Relaxed structures from a DFT study of B on Al's site in LaAlO3 (R-3c)

They can include metastable forms and reference structures, such as a clean host or a free molecule. Learned potentials proposed many of the starting structures, and made any amorphous part.

A periodic cell (Al15BLa16O48), relaxed in r2SCAN with forces of up to 0.25 eV/Å left:
80
Lattice="-5.3688 3.0997 8.7405 -5.3688 -3.0997 -8.7405 0 -6.1993 8.7405" pbc="T T T"
La -5.367 -3.158 -5.6
Al -2.692 -1.562 -4.361
O -5.224 -4.604 -3.316
O -6.764 -2.398 -3.288
O -4.078 -2.133 -3.235
Al -5.369 -3.027 -2.21
La -5.367 -5.954 -1.177
O -6.677 -3.982 -1.132
O -3.985 -3.769 -1.1
O -5.561 -1.551 -1.064
La -8.155 -1.563 -1.018
La -2.549 -1.544 -1.027
B -5.275 -8.493 -0.324
Al -5.367 -0.019 0.002
O -5.211 -7.774 0.873
O -6.763 -5.545 1.092
O -4.119 -5.264 1.13
O -7.879 -3.112 1.071
La -5.37 -3.069 1.086
O -2.534 -3.103 1.051
O -4.142 -0.912 1.132
O -6.759 -0.628 1.14
O -9.379 -0.946 1.192
O -1.526 -0.65 1.203
Al -5.379 -6.151 2.197
Al -8.026 -1.58 2.218
Al -2.718 -1.582 2.212
O -6.634 -7.175 3.193
O -3.968 -6.916 3.206
La -8.083 -4.658 3.265
La -2.653 -4.657 3.26
O -9.308 -2.523 3.305
O -3.955 -2.541 3.259
O -1.275 -2.263 3.28
O -6.626 -2.244 3.266
La -5.37 -0.009 3.281
O -5.548 -4.708 3.355
O -8.185 -0.052 3.354
O -2.885 -0.068 3.368
Al -5.375 -3.121 4.381
Al -2.678 1.53 4.377
O -2.492 -6.154 5.436
O -5.205 -1.531 5.4
La -2.689 -1.513 5.447
O -7.933 -6.167 5.461
La -5.381 -6.234 5.483
O -9.498 -3.996 5.521
O -4.129 -3.994 5.505
O -6.8 -3.695 5.499
O -1.427 -3.699 5.514
La -8.057 -1.52 5.457
O -6.77 0.659 5.454
O -4.073 0.908 5.503
Al -8.046 -4.601 6.541
Al -2.71 -4.618 6.526
Al -5.37 -0.054 6.537
O -3.888 -5.606 7.649
O -6.675 -1.004 7.589
O -3.958 -0.75 7.628
O -5.522 1.373 7.646
O -9.457 -5.562 7.706
O -6.68 -5.315 7.652
O -1.099 -5.319 7.68
O -8.258 -3.153 7.712
O -2.802 -3.169 7.712
La -5.361 -3.084 7.678
Al -8.055 -1.573 8.751
Al -2.698 -1.579 8.76
O -5.212 -4.63 9.788
La -5.358 0.142 9.78
La -8.01 -4.688 9.864
La -2.681 -4.713 9.854
O -6.799 -2.462 9.858
O -4.1 -2.173 9.875
Al -5.363 -3.096 10.924
O -6.647 -4.047 11.992
O -3.953 -3.794 12.015
O -5.529 -1.617 12.097
Al -5.375 -0.026 13.117
La -5.36 -3.159 14.187

A periodic cell (Al15BLa16O48, charge +2), relaxed in r2SCAN with forces of up to 0.21 eV/Å left:
80
Lattice="-5.3688 3.0997 8.7405 -5.3688 -3.0997 -8.7405 0 -6.1993 8.7405" pbc="T T T"
La -5.294 -3.112 -5.554
Al -8.024 -1.558 -4.361
O -5.217 -4.632 -3.299
O -6.726 -2.385 -3.29
O -4.041 -2.191 -3.239
Al -5.356 -3.081 -2.21
La -5.372 -6.077 -1.112
O -6.67 -3.949 -1.129
O -3.965 -3.787 -1.093
O -5.472 -1.557 -1.066
La -2.762 -1.523 -1.088
La -7.993 -1.609 -1.012
Al -8.042 -4.649 -0.001
O -5.136 -7.817 0.791
O -6.739 -5.58 1.034
O -2.504 -2.998 1.022
O -1.272 -0.432 0.982
O -4.064 -5.286 1.124
O -7.819 -3.16 1.137
La -5.333 -3.084 1.104
O -4.012 -0.803 1.063
O -6.694 -0.688 1.155
O -9.358 -1.048 1.279
Al -5.368 -6.158 2.172
Al -2.677 -1.532 2.183
Al -7.976 -1.603 2.26
O -6.647 -7.112 3.187
O -3.993 -6.924 3.232
O -3.927 -2.46 3.222
O -1.205 -2.182 3.202
La -8.03 -4.664 3.253
O -5.517 -4.666 3.283
La -2.669 -4.637 3.275
O -6.576 -2.208 3.306
O -8.129 -0.025 3.347
La -5.349 -0.008 3.274
O -2.789 -0.017 3.279
O -9.214 -2.558 3.434
Al -10.713 -3.111 4.407
Al -5.324 -3.097 4.359
Al -8.036 1.546 4.381
La -5.346 -6.226 5.43
O -4.069 -4.002 5.396
O -5.146 -1.549 5.441
La -2.637 -1.524 5.442
O -6.703 0.68 5.434
O -7.926 -6.16 5.463
O -2.533 -6.184 5.474
O -6.715 -3.707 5.488
O -1.408 -3.725 5.479
La -8.035 -1.484 5.459
O -4.038 0.909 5.514
O -9.523 -4.096 5.666
Al -7.931 -4.56 6.462
Al -2.73 -4.6 6.542
Al -5.312 -0.051 6.491
O -4.096 -5.483 7.57
O -2.891 -3.048 7.614
O -6.634 -0.862 7.596
O -6.88 -5.413 7.715
O -8.202 -3.172 7.705
La -5.35 -3.043 7.658
O -3.975 -0.624 7.703
O -5.589 1.523 7.651
O -1.413 -5.193 7.8
Al -5.392 -6.191 8.74
Al -8.027 -1.528 8.744
B -0.497 -5.765 8.814
O -5.302 -4.605 9.789
O -6.759 -2.376 9.836
La -7.994 -4.661 9.893
La -2.812 -4.579 9.874
O -4.058 -2.215 9.872
La -5.305 0.059 9.86
Al -5.386 -3.062 10.92
O -6.676 -3.972 11.986
O -3.992 -3.798 12.029
O -5.485 -1.566 12.076
La -5.394 -3.133 14.106
O -4.878 -3.404 16.602

A periodic cell (Al15BLa16O48, charge +4), relaxed in r2SCAN with forces of up to 0.20 eV/Å left:
80
Lattice="-5.3688 3.0997 8.7405 -5.3688 -3.0997 -8.7405 0 -6.1993 8.7405" pbc="T T T"
La -5.391 -3.078 -5.325
O -5.317 -4.591 -3.329
O -4.074 -2.216 -3.287
O -6.739 -2.319 -3.239
Al -5.354 -3.06 -2.184
La -5.357 -5.976 -1.162
O -3.953 -3.85 -1.165
O -6.663 -3.896 -1.082
La -7.965 -1.601 -1.143
La -2.756 -1.581 -1.118
O -5.373 -1.577 -1.021
B -5.249 -8.531 -0.273
Al -8.056 -4.62 -0.003
Al -5.352 -0.005 0.012
O -5.226 -7.691 0.885
O -2.584 -3.031 0.988
O -8.15 -2.945 0.984
O -4.069 -5.274 1.118
La -5.315 -3.119 1.103
O -6.877 -0.66 1.068
O -1.482 -0.552 1.06
O -6.748 -5.365 1.171
O -4.081 -0.823 1.205
Al -5.345 -6.168 2.193
Al -7.907 -1.641 2.286
Al -2.719 -1.65 2.257
O -6.649 -7.122 3.209
O -3.951 -6.977 3.199
O -9.329 -2.406 3.233
O -6.574 -2.375 3.188
O -1.225 -2.294 3.174
La -8.014 -4.691 3.321
La -2.683 -4.696 3.317
O -3.921 -2.55 3.288
O -8.164 -0.079 3.273
La -5.313 0.003 3.267
O -5.417 -4.754 3.407
O -2.736 -0.107 3.384
Al -10.727 -3.103 4.369
Al -5.339 -3.145 4.377
Al -8.037 1.537 4.378
Al -2.681 1.538 4.378
O -5.272 -1.531 5.311
O -8.014 -6.143 5.416
O -1.409 -3.752 5.444
La -5.347 -6.181 5.477
O -2.577 -6.164 5.456
O -6.773 -3.737 5.474
La -8.042 -1.565 5.485
La -2.675 -1.591 5.466
O -9.458 -3.885 5.565
O -4.094 -3.92 5.578
O -6.75 0.736 5.584
O -4.107 0.922 5.571
Al -5.354 -0.169 6.463
Al -8.02 -4.62 6.557
Al -2.657 -4.623 6.56
O -6.63 -5.409 7.577
O -1.023 -5.304 7.62
La -5.35 -3.146 7.641
O -6.619 -0.945 7.606
O -3.989 -0.783 7.568
O -3.865 -5.53 7.711
O -8.117 -3.164 7.744
O -2.672 -3.129 7.716
O -9.367 -5.629 7.81
O -5.538 1.448 8.133
Al -8.029 -1.549 8.745
O -5.507 2.385 9.247
O -5.326 -4.629 9.786
La -2.718 -4.537 9.828
La -7.959 -4.569 9.86
O -6.742 -2.348 9.923
O -4.041 -2.287 9.853
La -5.37 -0.238 9.925
Al -5.349 -3.149 10.962
O -6.632 -4.018 12.045
O -3.962 -3.905 11.982
O -5.377 -1.628 12.105
La -5.356 -3.092 14.172

A periodic cell (Al15BLa16O48, charge +1, atomic moments summing to 0.9 μB), relaxed in r2SCAN with forces of up to 0.31 eV/Å left:
80
Lattice="-5.3688 3.0997 8.7405 -5.3688 -3.0997 -8.7405 0 -6.1993 8.7405" pbc="T T T"
La -5.33 -3.103 -5.56
Al -8.033 -1.564 -4.363
O -5.213 -4.635 -3.302
O -6.721 -2.41 -3.325
O -4.04 -2.176 -3.215
Al -5.368 -3.073 -2.2
La -5.377 -6.101 -1.123
O -6.677 -3.979 -1.144
O -3.982 -3.781 -1.075
O -5.532 -1.554 -1.068
La -2.695 -1.518 -1.077
La -8.097 -1.542 -0.988
Al -5.378 -0.005 0
O -1.155 -0.434 0.921
O -5.219 -7.71 0.956
O -6.756 -5.559 1.034
O -2.463 -3.009 1.015
O -3.989 -0.843 1.041
O -7.816 -3.151 1.135
La -5.354 -3.092 1.089
O -4.068 -5.25 1.152
O -9.327 -1.039 1.226
O -6.684 -0.676 1.174
Al -5.383 -6.159 2.175
Al -2.701 -1.574 2.199
Al -7.98 -1.605 2.258
O -6.671 -7.081 3.228
O -3.942 -2.483 3.219
O -1.221 -2.176 3.204
O -2.776 -0.016 3.23
O -3.994 -6.89 3.273
La -8.058 -4.678 3.256
O -5.56 -4.657 3.282
La -2.664 -4.668 3.279
O -6.598 -2.193 3.337
O -8.19 -0.027 3.333
La -5.352 0.007 3.275
O -9.25 -2.547 3.376
Al -10.722 -3.121 4.386
Al -5.338 -3.115 4.367
Al -8.041 1.54 4.379
La -5.37 -6.236 5.444
O -4.073 -4.048 5.387
O -6.72 0.608 5.384
O -7.959 -6.193 5.527
O -2.478 -6.201 5.491
O -6.735 -3.724 5.511
O -1.413 -3.714 5.483
O -5.124 -1.589 5.458
La -8.065 -1.516 5.455
La -2.64 -1.513 5.458
O -4.031 0.843 5.467
O -9.497 -4.062 5.579
Al -7.975 -4.58 6.493
Al -2.722 -4.611 6.542
Al -5.331 -0.079 6.497
O -5.63 1.438 7.52
O -4.055 -5.518 7.578
O -2.906 -3.061 7.614
O -6.669 -0.962 7.562
O -6.819 -5.367 7.725
O -8.274 -3.2 7.719
La -5.363 -3.083 7.676
O -3.979 -0.632 7.711
O -1.371 -5.174 7.796
O -9.898 -5.939 7.886
Al -8.044 -1.552 8.746
Al -2.686 -1.548 8.742
B -0.346 -5.7 8.772
O -5.246 -4.63 9.807
O -6.774 -2.428 9.822
La -5.318 0.102 9.809
La -8.04 -4.692 9.868
La -2.764 -4.607 9.869
O -4.068 -2.206 9.883
Al -5.389 -3.077 10.933
O -6.684 -4.004 11.974
O -3.991 -3.789 12.049
O -5.523 -1.573 12.066
La -5.362 -3.153 14.218

A periodic cell (Al15BLa16O48, charge +3, atomic moments summing to 0.9 μB), relaxed in r2SCAN with forces of up to 0.17 eV/Å left:
80
Lattice="-5.3688 3.0997 8.7405 -5.3688 -3.0997 -8.7405 0 -6.1993 8.7405" pbc="T T T"
La -5.354 -3.078 -5.483
O -5.216 -4.633 -3.314
O -6.719 -2.379 -3.293
O -4.034 -2.213 -3.256
Al -5.334 -3.096 -2.216
La -5.38 -6.081 -1.117
O -6.668 -3.942 -1.143
O -3.967 -3.801 -1.1
La -7.905 -1.646 -1.116
O -5.444 -1.553 -1.085
La -2.773 -1.516 -1.089
O -10.187 -0.428 -0.648
Al -8.039 -4.638 -0.004
O -5.158 -7.832 0.852
O -6.735 -5.566 1.036
O -2.513 -3.005 1.017
O -1.341 -0.419 1.008
O -4.055 -5.304 1.122
O -7.825 -3.136 1.121
La -5.321 -3.101 1.104
O -4.053 -0.817 1.079
O -6.747 -0.68 1.108
O -9.473 -1.062 1.351
Al -5.368 -6.158 2.176
Al -7.931 -1.597 2.234
Al -2.683 -1.518 2.178
O -6.666 -7.081 3.204
O -3.996 -6.915 3.248
La -8.023 -4.652 3.246
O -3.931 -2.456 3.221
O -1.229 -2.185 3.209
O -5.507 -4.657 3.279
La -2.678 -4.631 3.281
O -9.253 -2.487 3.33
O -6.577 -2.205 3.303
O -8.123 -0.017 3.312
La -5.339 0.003 3.279
O -2.797 -0.007 3.292
Al -8.039 -7.745 4.375
Al -10.723 -3.101 4.382
Al -5.319 -3.092 4.355
Al -8.033 1.549 4.378
La -5.331 -6.207 5.423
O -4.053 -3.992 5.403
La -2.644 -1.551 5.423
La -8.026 -1.48 5.448
O -5.14 -1.549 5.437
O -6.698 0.684 5.445
O -7.947 -6.168 5.491
O -2.537 -6.189 5.489
O -6.702 -3.71 5.48
O -1.387 -3.749 5.479
O -4.037 0.912 5.523
O -9.48 -4.058 5.583
Al -7.918 -4.557 6.45
Al -2.71 -4.606 6.546
Al -5.308 -0.064 6.492
O -4.057 -5.476 7.6
La -5.337 -3.065 7.641
O -2.859 -3.056 7.621
O -6.64 -0.89 7.585
O -5.618 1.559 7.627
O -6.835 -5.395 7.693
O -8.223 -3.199 7.701
O -3.981 -0.614 7.708
O -1.319 -5.23 7.77
Al -5.394 -6.186 8.741
Al -8.039 -1.541 8.728
B -0.519 -5.775 8.883
O -5.308 -4.612 9.81
O -6.752 -2.374 9.826
La -5.377 -0.036 9.844
La -7.98 -4.616 9.896
La -2.825 -4.568 9.876
O -4.055 -2.219 9.868
Al -5.383 -3.068 10.929
O -6.676 -3.945 12.004
O -3.994 -3.78 12.037
O -5.48 -1.546 12.045
La -5.392 -3.121 14.119

A periodic cell (Al15BLa16O48, charge +4), relaxed in r2SCAN:
80
Lattice="-5.3688 3.0997 8.7405 -5.3688 -3.0997 -8.7405 0 -6.1993 8.7405" pbc="T T T"
La -5.406 -3.065 -5.413
O -5.378 -4.675 -3.26
O -6.735 -2.363 -3.258
O -4.044 -2.323 -3.34
Al -5.337 -3.112 -2.207
O -3.938 -3.86 -1.158
La -5.395 -6.101 -1.098
La -7.883 -1.647 -1.139
O -5.369 -1.531 -1.124
O -6.629 -3.881 -1.028
La -2.848 -1.543 -1.04
O -9.816 -0.333 -0.063
Al -8.048 -4.645 -0.001
Al -5.393 0.002 0.014
O -1.362 -0.639 0.826
O -4.104 -5.429 1.011
O -6.828 -0.74 1
O -5.501 -7.838 1.118
O -6.787 -5.487 1.129
O -8.044 -3.132 1.147
La -5.342 -3.13 1.109
O -2.632 -3.084 1.071
O -4.104 -0.836 1.145
O -9.526 -0.866 1.296
Al -5.39 -6.187 2.186
Al -7.933 -1.585 2.235
Al -2.667 -1.532 2.171
O -3.993 -6.974 3.199
La -8.022 -4.632 3.213
O -5.297 -4.627 3.216
La -2.698 -4.622 3.241
O -6.55 -2.29 3.195
O -1.22 -2.217 3.171
O -2.6 0.063 3.17
La -5.299 -0.025 3.252
O -6.678 -6.892 3.414
O -9.269 -2.291 3.364
O -3.885 -2.338 3.354
O -7.881 0.008 3.376
Al -2.725 -7.689 4.347
Al -10.714 -3.071 4.345
Al -5.324 -3.127 4.34
Al -2.699 1.545 4.386
O -6.759 -3.887 5.314
O -4.035 0.637 5.349
La -5.336 -6.193 5.434
O -1.395 -3.886 5.359
La -2.634 -1.582 5.415
O -2.678 -6.236 5.533
O -4.093 -3.968 5.495
O -5.359 -1.657 5.462
La -8.074 -1.579 5.468
O -9.462 -3.951 5.558
O -6.678 0.767 5.595
O -8.215 -6.259 5.664
Al -7.93 -4.603 6.432
Al -2.698 -4.631 6.523
Al -5.252 -0.239 6.507
O -6.01 1.421 6.802
O -6.688 -5.392 7.594
O -2.673 -3.064 7.578
O -0.98 -5.334 7.674
O -8.152 -3.262 7.679
La -5.352 -3.154 7.656
O -6.606 -0.947 7.666
O -3.955 -0.63 7.671
O -3.916 -5.43 7.755
Al -8.043 -1.588 8.724
B -0.462 -5.855 8.93
O -4.103 -2.335 9.734
O -5.408 -4.673 9.868
La -8.003 -4.629 9.897
La -2.783 -4.577 9.878
O -6.799 -2.393 9.88
La -5.377 -0.062 9.852
Al -5.388 -3.089 10.914
O -5.319 -1.477 11.937
O -3.983 -3.808 11.996
O -6.677 -3.837 12.091
La -5.373 -2.986 14.049

A periodic cell (Al15BLa16O48, charge +2), relaxed in r2SCAN with forces of up to 0.16 eV/Å left:
80
Lattice="-5.3688 3.0997 8.7405 -5.3688 -3.0997 -8.7405 0 -6.1993 8.7405" pbc="T T T"
La -5.425 -3.077 -5.408
O -5.4 -4.603 -3.381
O -4.083 -2.268 -3.332
O -6.761 -2.287 -3.197
Al -5.346 -3.097 -2.197
O -3.954 -3.955 -1.225
La -8.078 -1.67 -1.156
La -5.39 -6.107 -1.138
O -6.657 -3.93 -1.087
La -2.575 -1.551 -1.119
O -5.304 -1.621 -1.034
Al -5.358 -0.038 -0.024
O -8.174 -3.004 0.933
O -2.628 -2.986 0.915
O -1.294 -0.478 0.924
O -5.628 -7.61 0.965
La -5.331 -3.097 1.041
O -6.769 -0.728 1.03
O -4.104 -5.318 1.082
O -4.064 -0.733 1.198
O -6.788 -5.27 1.26
O -9.457 -0.629 1.317
Al -5.397 -6.155 2.204
Al -7.957 -1.6 2.183
Al -2.69 -1.555 2.168
O -3.99 -7.08 3.136
O -6.604 -2.46 3.083
O -1.242 -2.316 3.094
La -8.074 -4.64 3.243
La -2.677 -4.66 3.259
O -9.304 -2.397 3.27
O -3.915 -2.449 3.261
O -7.95 -0.105 3.348
La -5.36 -0.023 3.264
O -2.616 -0.048 3.307
O -6.69 -6.972 3.364
O -5.266 -4.75 3.424
Al -5.342 -3.122 4.336
Al -8.054 1.517 4.354
Al -2.702 1.545 4.381
O -5.398 -1.499 5.259
O -2.687 -6.148 5.406
O -6.766 -3.774 5.397
O -1.418 -3.796 5.419
La -2.681 -1.575 5.421
La -8.057 -1.513 5.419
O -4.074 0.783 5.403
O -8.226 -6.173 5.541
La -5.321 -6.237 5.471
O -6.784 0.776 5.529
O -9.482 -3.899 5.611
O -4.087 -3.816 5.602
Al -7.941 -4.587 6.452
Al -2.687 -4.62 6.541
Al -5.376 -0.119 6.494
O -6.679 -5.498 7.514
O -6.696 -1.098 7.546
O -3.945 -0.983 7.452
O -0.974 -5.456 7.575
La -5.341 -3.121 7.648
O -3.895 -5.515 7.684
O -5.392 1.189 7.706
O -8.187 -3.368 7.804
O -2.571 -3.223 7.784
Al -8.067 -1.602 8.714
Al -2.683 -1.566 8.73
O -9.686 -6.18 8.755
B -0.44 -5.747 8.909
O -5.416 -4.603 9.743
O -4.094 -2.27 9.804
La -5.38 0.015 9.751
La -7.971 -4.647 9.902
La -2.814 -4.592 9.89
O -6.796 -2.302 9.923
Al -5.39 -3.075 10.922
O -3.996 -3.899 11.946
O -6.662 -3.947 12.037
O -5.346 -1.611 12.098
Al -5.367 -0.008 13.079
La -5.4 -3.177 14.136

A periodic cell (Al39BLa40O120), relaxed in r2SCAN:
200
Lattice="-2.6844 -4.6495 13.1107 8.0532 7.7492 8.7405 -13.4219 1.5498 4.3702" pbc="T T T"
La 0.017 -0.057 3.145
O -1.249 2.127 3.184
O 1.407 2.401 3.193
La -5.382 0.003 3.281
O -2.899 -0.028 3.349
Al -8.057 1.543 4.376
Al -2.675 1.542 4.367
O -7.896 3.11 5.449
O -2.486 3.117 5.414
O 2.824 3.121 5.416
La -2.665 -1.541 5.457
O -6.763 0.651 5.46
O -1.41 0.658 5.462
O -9.419 0.911 5.51
O 1.276 0.932 5.473
O -4.091 0.952 5.508
La -5.367 3.099 5.462
La 0.015 3.09 5.459
Al 0.006 0.006 6.532
Al -10.696 -0.022 6.59
Al -5.356 0.005 6.558
Al 2.7 4.666 6.557
O -6.62 -0.922 7.65
O -1.259 -0.913 7.643
La -2.674 1.556 7.632
O -9.322 3.73 7.632
O -3.945 3.727 7.611
O 1.429 3.732 7.635
O -6.636 4.007 7.645
O -1.255 4.005 7.63
O 4.111 3.999 7.63
O -9.294 -0.654 7.656
O -3.942 -0.639 7.655
O -10.852 1.528 7.696
La -8.045 1.549 7.66
O -5.536 1.542 7.672
O -0.151 1.546 7.658
La 5.494 6.21 7.709
Al -2.681 -1.552 8.734
Al -10.739 3.088 8.739
Al -5.362 3.106 8.737
Al 0.007 3.114 8.734
O -13.258 0.005 9.829
La -10.738 0.006 9.836
O -7.886 0.01 9.825
La -5.385 0.034 9.816
O -2.516 0.034 9.822
La 0.034 0.031 9.801
O -4.087 2.21 9.815
O 1.269 2.201 9.834
O -1.403 2.487 9.838
O -5.193 4.641 9.811
La -8.057 4.651 9.84
La -2.676 4.677 9.832
O 0.166 4.67 9.816
La 2.691 4.652 9.823
O -1.433 6.845 9.845
O 1.233 7.147 9.833
O -1.426 -2.44 9.852
O -4.1 -2.156 9.859
O -9.459 2.216 9.851
O -6.776 2.468 9.853
O 3.883 6.826 9.879
O 6.523 7.101 9.92
Al -5.375 -3.059 10.907
Al -8.049 1.553 10.935
Al -2.677 1.619 10.902
Al 2.69 1.557 10.93
Al -5.369 6.161 10.892
Al -0.013 6.216 10.931
Al 5.333 6.187 10.952
La -2.666 -1.289 11.931
O -5.521 7.641 11.943
O -10.89 -1.551 12.034
O -5.494 -1.556 12.029
La -13.417 -1.546 12.006
La -8.051 -1.541 12.034
O -0.17 -1.536 12.018
O -9.315 0.627 12.01
O 1.42 0.634 12.009
O -3.967 0.698 11.997
O -12 0.91 12.019
O -6.633 0.897 12.021
O -1.275 0.912 12.013
La -10.728 3.106 12.013
O -8.218 3.078 12.045
La -5.364 3.111 12.039
O -2.827 3.106 12.027
La 0.013 3.119 12.017
O 2.518 3.093 12.033
O -6.64 5.235 11.99
O -1.248 5.276 12.016
O 4.11 5.251 12.022
O -3.925 5.538 12.002
O 1.426 5.567 12.015
O -0.184 7.754 12.034
O -3.773 -3.703 12.079
La -2.788 7.766 12.092
B -2.59 -3.8 12.807
Al -10.728 -0.001 13.109
Al -5.375 0.003 13.119
Al 0.014 0.007 13.117
Al -8.049 4.643 13.113
Al 2.693 4.65 13.113
Al -2.675 4.651 13.114
O -2.518 -3.118 14.02
La -5.359 6.35 14.142
O -7.889 -3.089 14.197
La -5.365 -3.145 14.224
O -9.47 -0.904 14.206
O -4.082 -0.892 14.186
O -12.15 -0.636 14.21
O -6.784 -0.627 14.215
O -1.429 -0.616 14.201
O -10.584 1.557 14.196
La -8.051 1.557 14.205
O -5.203 1.559 14.199
La -2.683 1.597 14.225
O 0.181 1.556 14.204
La 2.698 1.556 14.205
O -6.797 3.728 14.214
O -1.406 3.729 14.206
O 3.948 3.738 14.219
O -9.476 4.017 14.211
O -4.098 4.025 14.209
O 1.274 4.027 14.216
O -7.902 6.191 14.192
O -2.481 6.182 14.207
La 0.008 6.206 14.2
O 2.864 6.211 14.197
O -3.996 8.347 14.279
Al -13.417 -1.493 15.282
Al -8.053 -1.55 15.293
Al -2.689 -1.501 15.286
Al -5.365 3.123 15.293
Al 0.013 3.106 15.307
O -9.348 -2.455 16.37
O -12.077 -2.192 16.426
O -6.638 -2.196 16.392
La -10.729 0.007 16.392
O -8.214 -0.007 16.397
La -5.378 0.011 16.387
O -2.84 -0.02 16.414
La 0.009 0.002 16.389
O -6.625 2.179 16.386
O -1.252 2.175 16.391
O -9.314 2.455 16.387
O -3.932 2.452 16.378
O 1.442 2.482 16.406
O -5.52 4.628 16.424
O -0.158 4.641 16.404
O 5.212 4.644 16.407
La -8.025 4.651 16.379
La -2.689 4.654 16.39
La 2.699 4.654 16.381
O -3.922 6.807 16.424
O -6.634 7.085 16.403
O -14.821 -2.401 16.462
Al 2.691 1.546 17.491
Al -8.047 1.552 17.481
Al -2.678 1.552 17.492
Al -5.361 6.191 17.487
Al 0.001 6.191 17.486
La -13.37 -1.579 18.606
O -12.158 0.63 18.565
O -6.783 0.637 18.564
O -1.419 0.651 18.584
O -9.471 0.917 18.574
O -4.102 0.928 18.569
O 1.262 0.929 18.569
O -7.887 3.102 18.575
La -5.36 3.102 18.575
O -2.524 3.109 18.582
La 0.004 3.088 18.589
O 2.908 3.112 18.622
O -4.112 5.285 18.608
O 1.259 5.284 18.588
O -6.785 5.569 18.595
O -1.423 5.579 18.585
Al -10.733 0.006 19.665
Al -5.356 0.004 19.651
Al -8.046 4.652 19.67
Al -2.673 4.658 19.677
O -5.51 1.549 20.75
O -10.916 1.554 20.743
O -1.224 4.023 20.747
La -8.044 1.543 20.751
La -2.682 1.554 20.763
O -0.166 1.559 20.767
O -9.306 3.734 20.766
O 1.516 3.728 20.798
O -3.932 3.757 20.804
O -6.619 4.015 20.764
Al -5.366 3.097 21.865
Al 0.009 3.099 21.86
O -9.48 2.148 22.898
O -6.786 2.428 22.904
La -8.035 4.602 22.94
La -2.703 4.644 22.96
O -5.282 4.654 23.013
